DFT results

Calculations on MgBeSi2P4 (I-4) with r2SCAN yield a V/N of 18.8 Å3/atom.

Calculations on HfCuTlSe3 (Cmcm) with r2SCAN+rVV10 yield a V/N of 23.2 Å3/atom.

With HSE06, we obtain for Nb4Li3O7F (P6_3mc) a V/N of 10.2 Å3/atom.

Calculations on BIBO (BiB3O6) (Pna2_1) with r2SCAN yield a V/N of 9.0 Å3/atom. Experimentally, BiB3O6 (C2) has a volume of 11.13 Å³/atom (diffraction).

Calculations on Be2PCl (I-42d) with r2SCAN yield a V/N of 16.1 Å3/atom.

Calculations on AlZn4Ag5 (R-3m) with r2SCAN yield a V/N of 15.6 Å3/atom.

Calculations on AlBaLiSb2 (P3m1) with r2SCAN yield a V/N of 30.2 Å3/atom.

With revTPSS, we obtain for ordered Ta0.5Nb0.5Ni3 (P4/mmm) a V/N of 11.9 Å3/atom.

With r2SCAN, we obtain for Pt2Ga (Fm-3m) a V/N of 16.5 Å3/atom. In experiments on Pt2Ga (Pmma), the volume is 14.67 Å³/atom (diffraction).

Calculations on Mn2GeO6 (P4_2/mnm) with HSE06 yield a V/N of 9.2 Å3/atom.

Calculations on metaboric acid (HBO2) (R-3m) with r2SCAN+U yield a V/N of 5.5 Å3/atom. In experiments on HBO2 (P21/c), the volume is 8.88 Å³/atom (diffraction).

With r2SCAN+rVV10, we obtain for germanium(II) telluride (GeTe) (P2_13) a V/N of 26.5 Å3/atom. As measured, GeTe (Fm-3m) has a volume of 27.16 Å³/atom (diffraction).